Calculations on TaS4I [C2/c] with r²SCAN+rVV10 yield an E_form of -0.6 eV per atom.
Calculations on tetragonal AuGaPd2 [P4/mmm] with r2SCAN meta-GGA yield an imaginary part of the interband dielectric function at 0.5 eV of 37, an imaginary part of the interband dielectric function at 0.75 eV of 29, an imaginary part of the interband dielectric function at 1 eV of 36, an imaginary part of the interband dielectric function at 1.25 eV of 60, an imaginary part of the interband dielectric function at 1.5 eV of 54 and an imaginary part of the interband dielectric function at 2 eV of 29.
With r2SCAN meta-GGA, we obtain for tetragonal AsLaNRu [P4/nmm] a bulk modulus K of 155 GPa.
Calculations on monoclinic CuFe2Li3O6 [C2/m] with r²SCAN+U yield a Vzz at the Cu nucleus of -1.77 ×10²¹ V/m², a copper electric field gradient (EFG) asymmetry parameter of 0.26, an absolute value of the nuclear quadrupole coupling constant of copper of 9.42 MHz, a maximum copper nuclear quadrupole resonance (NQR) frequency of 4.77 MHz, a Vzz at the Fe nucleus of 1.37 ×10²¹ V/m² and an iron electric field gradient (EFG) asymmetry parameter of 0.11.
Calculations on orthorhombic F3Sb [Imm2] with r²SCAN+rVV10 yield a number of 5s electrons per antimony atom in filled states of 1.7, a centre of gravity of the occupied Sb 5s states with respect to the top of the valence band of -4.44 eV, a number of 5p electrons per antimony atom in filled states of 1.2, a centre of gravity of the occupied Sb 5p states with respect to the top of the valence band of -3.09 eV, a number of 2p electrons per fluorine atom in filled states of 5.6 and a centre of gravity of the occupied F 2p states with respect to the top of the valence band of -2.88 eV.
With r2SCAN meta-GGA, we obtain for pyrochlore Ge2O7Sc2 an energy separation between the two highest valence bands of 0.00 eV.
With r2SCAN meta-GGA, we obtain for CaTi2Pd9 [P4/mmm] an absolute value of the nuclear quadrupole coupling constant of titanium of 0.946 MHz and a maximum titanium nuclear quadrupole resonance (NQR) frequency of 0.203 MHz.
With r²SCAN+rVV10, we obtain for orthorhombic Ag5BaSe4 [Immm] an unscreened intraband plasma energy of 2.37 eV, a lowest bare plasma energy over all polarisations of 0.67 eV, a lowest bulk plasmon energy of 12.47 eV, a solar absorptance of an opaque sample of 72 %, a VLT (10 nm film) of 68 % and a spectral width of the hyperbolic regime of 0.34 eV.
Calculations on rhombohedral Bi2Rb4Zn [R-3m] with HSE06 hybrid DFT yield a theoretical direct gap Eg^dir of 1.01 eV, a theoretical band gap with SOC of 0.52 eV and a theoretical spin-orbit-corrected direct band-gap energy of 0.52 eV.
With HSE06 hybrid DFT, we obtain for hexagonal O12Re3Yb [P63/m] a theoretical direct gap Eg^dir of 4.52 eV.
With HSE06 hybrid DFT, we obtain for monoclinic O6PuSe2 [P21/c] a theoretical direct gap Eg^dir of 2.79 eV.
With r²SCAN+rVV10, we obtain for rhombohedral C6H18B3Cl6N3Si3 [R3c] a mean atomic volume of 13 Å³/atom. When C6H18B3Cl6N3Si3 (R3c) is measured, the volume is 13.68 Å³/atom (diffraction).
Calculations on TiIn2 [P4/mmm] with r2SCAN meta-GGA yield a wavelength of the dip in R(λ) of 630 nm and a reflectance R(λ_dip) of 46 %.
With r2SCAN meta-GGA, we obtain for rhombohedral Co8MgY3 [R3m] a Mg magnetic moment of -0.10 μ_B.
Calculations on hexagonal InNiSm [P-62m] with r2SCAN meta-GGA yield a bulk modulus K of 88 GPa.
Calculations on rhombohedral IrLuO6Sr3 [R-3c] with r²SCAN + SOC yield a spin splitting of the valence band of 0.00 meV, a linear spin-splitting coefficient for holes of 0.00 eV Å, a conduction band spin-splitting energy of 0.00 meV and a spin-splitting coefficient α for conduction electrons of 0.00 eV Å.